monoclinic gallium monosulfide (C2/m)
functional: HSE06+D3
formation energy: -0.73 eV per atom
lab value: GaS (P63/mmc): formation enthalpy -209.3 kJ/mol (298 K)

monoclinic HgSn2Se3 (C2/m)
functional: r²SCAN+rVV10
formation energy: -0.35 eV per atom

hexagonal hafnium(III) nitride (P6_3/mmc), wavelength: 1000, thickness: 10
functional: r²SCAN, from the optical spectrum
plasma energy of the free electrons: 2.55 eV
lab value: HfN (Fm-3m): plasma energy 7.3 eV (film, 295 K, Drude-Lorentz fit to published optical spectra)

orthorhombic LaGa2N3 (Cmc2_1)
functional: at 0 K, r²SCAN
largest clamped Pockels coefficient r: 5.47 pm/V
largest clamped n³r over the permittivity along the field: 3.74 pm/V
clamped n³r in the best direction: 82.4 pm/V

hexagonal ZnThN2 (P6_3/mmc)
functional: hybrid DFT (HSE06)
magnetic moment: 0.00 μB per atom

tetragonal zinc(II) fluoride
functional: DFT (r2SCAN)
shear modulus: 38 GPa
Young's modulus: 102 GPa
lab value: shear modulus 39.4 GPa

orthorhombic ordered Mg0.2Zn0.8S (Imm2)
functional: r²SCAN+rVV10
lattice thermal conductivity along a at 300 K by the Boltzmann equation in r2SCAN: 20.84 W/(m K)
lattice thermal conductivity along b at 300 K by the Boltzmann equation in r2SCAN: 14.29 W/(m K)
lattice thermal conductivity along c at 300 K by the Boltzmann equation in r2SCAN: 18.09 W/(m K)
free path beyond which half of the heat is carried at 300 K by the Boltzmann equation in r2SCAN: 271.5 nm
mean lattice thermal conductivity with one isotope of each element at 300 K by the Boltzmann equation in r2SCAN: 18.47 W/(m K)
share of the heat-carrying phonons' scattering that is by four-phonon collisions at 300 K by the Boltzmann equation in r2SCAN: 12.4 %

rhombohedral Hf2Zr2C3Cl2 (R-3m)
functional: r²SCAN+D4
magnetic moment: 0.00 μB per atom

cubic Zr3Ti2MoN (Fd-3m)
functional: DFT (r2SCAN)
shear modulus: 59 GPa
Young's modulus: 157 GPa

monoclinic SrHgHfZrO6 (Pc)
functional: DFT (r2SCAN)
shear modulus: 76 GPa
Young's modulus: 194 GPa

cubic LiTaIrAl (F-43m), temperature: 300
functional: DFT (r2SCAN)
lattice thermal conductivity in its best direction at 300 K by the Boltzmann equation in r2SCAN: 37.19 W/(m K)
mean lattice thermal conductivity with one isotope of each element at 300 K by the Boltzmann equation in r2SCAN: 37.47 W/(m K)
share of the heat-carrying phonons' scattering that is by four-phonon collisions at 300 K by the Boltzmann equation in r2SCAN: 4.8 %
free path beyond which half of the heat is carried at 300 K by the Boltzmann equation in r2SCAN: 142.1 nm
lattice thermal conductivity along a at 300 K by the Boltzmann equation in r2SCAN: 37.19 W/(m K)
lattice thermal conductivity along b at 300 K by the Boltzmann equation in r2SCAN: 37.19 W/(m K)

Si3C4 (Pna21)
functional: hybrid DFT (HSE06)
theoretical band gap: 1.35 eV

Nb2H3 (Fdd2), (101) surface
functional: DFT (r2SCAN)
surface energy: 1.01 J/m²

monoclinic vanadium(IV) oxide (P2_1/c)
functional: DFT (r2SCAN)
formation energy: -2.62 eV per atom
lab value: VO2 (α): formation enthalpy -2.467 eV/atom (298 K)

tetragonal MgNi4H5 (I4/m)
functional: DFT (r2SCAN)
bulk modulus: 157 GPa

rhombohedral HfGeBr3Cl3 (R3), (2-1-13) surface
functional: DFT (r2SCAN)
surface energy: 0.12 J/m²